DFT results

Formula, Space group, Theory, Energy of formation [eV per atom], measured
DyIr4Ge2, P42/mnm, GGA-PBE, -0.52, -
trigonal Bi2Ge2Te5, "P3m1, trigonal", r2SCAN+rVV10, -0.15, "Bi2Ge2Te5 (P-3m1): formation enthalpy -210 kJ/mol (powder, 298 K, EMF of concentration cells)"
tetragonal ordered K1.25Na0.75S, "P-42m, tetragonal", HSEsol, -1.14, -
trigonal KAlTiO4, "P-3, trigonal", r²SCAN, -3.06, -
rhombohedral CsFe(CN)3, "R3m, rhombohedral", GGA-PBEsol, -0.17, -
monoclinic Mn2MoF7, "C2, monoclinic", r²SCAN, -2.72, -
cubic Mo3Co2Be18, "Fd-3m, cubic", r²SCAN, -0.06, -
V3Os4Si, Im-3m, r²SCAN, -0.35, -
tetragonal ZrV2H4, "I41/a, tetragonal", GGA-PBE, -0.33, -
monoclinic KMo2F7, "P2/m, monoclinic", GGA-PBE, -2.42, -
trigonal Ta4WAl3B, "P-31m, trigonal", GGA-PBE, -0.38, -
cubic LiYRh2, "Fm-3m, cubic", GGA-PBE, -0.46, -
rhombohedral KAlCr2O8, "R-3, rhombohedral", r²SCAN, -2.21, -
Pd3Se5Cl, P31m, r2SCAN+rVV10, -0.36, -
orthorhombic Cs2V4O11, "Pmm2, orthorhombic", r2SCAN+rVV10, -2.58, -
monoclinic MnFeO3(OH), "P2, monoclinic", r2SCAN+rVV10, -1.72, -